Benchmark for C6H8F12N4Ta2 (P21/c)

### Volume
| source | value | notes |
|---|---|---|
| r2SCAN+rVV10 | 10.9 Å³/atom | calculated |
| measured | 11.67 Å³/atom | 223 K, diffraction |